Within DFT-LDA, hexagonal Ti3RhAl3Sn2 in P-62m is found to have an atomic volume of 17 Å3/atom.
rhombohedral BaCu4P2 in R-3m was studied in r2SCAN+SOC, where its atomic volume equals 17 Å3/atom.
trigonal Ba3SrTa2Se9 in P-3m1 was studied in vdW-DF, where its atomic volume equals 32 Å3/atom.
monoclinic Au2InAlS2Se2 in C2 was studied in OFR2, where its atomic volume equals 24 Å3/atom.
Within r²SCAN, tetragonal Ca3Sc2O6 in I4/mmm is found to have an atomic volume of 14 Å3/atom.
tetragonal NiCu4 in I4/m (under biaxial strain of -2.4% in the (001) plane) was studied in HSE03, where its atomic volume equals 11 Å3/atom.
Within rVV10, trigonal InSnS3 in P-31m is found to have an atomic volume of 25 Å3/atom.
Within r²SCAN, NaSr2AcTe2Se2 in P2/m (+3% uniaxial strain along [010]) is found to have an atomic volume of 34 Å3/atom.
In the lab, unstrained Bi2Se3 (R-3m) shows a volume of 28.38 Å³/atom (diffraction). Within r2SCAN+D3(BJ), rhombohedral dibismuth triselenide (ε_[0001] = -3%, uniaxial) is found to have an atomic volume of 28 Å3/atom.
MgCd3Te4 in P3m1 was studied in r²SCAN, where its atomic volume equals 35 Å3/atom.
tetragonal FeIr3 in P4/mmm (under biaxial strain of +0.75% in the (001) plane) was studied in r²SCAN, where its atomic volume equals 14 Å3/atom.
cubic Rb2PdH6 in Fm-3m (ε_[110] = +0.8%, uniaxial) was studied in GGA-PBEsol, where its atomic volume equals 17 Å3/atom.
InPOS3 in P1 was studied in DFT-LDA, where its atomic volume equals 21 Å3/atom.
Within r2SCAN+rVV10, monoclinic K2SrPb2Se4 in C2/m is found to have an atomic volume of 32 Å3/atom.
Within r²SCAN, rhombohedral ZrNbMoP3 in R3 is found to have an atomic volume of 16 Å3/atom.
SnCd4Se5 in I-4 (+1% biaxial strain in the (001) plane) was studied in GGA-PBEsol, where its atomic volume equals 30 Å3/atom.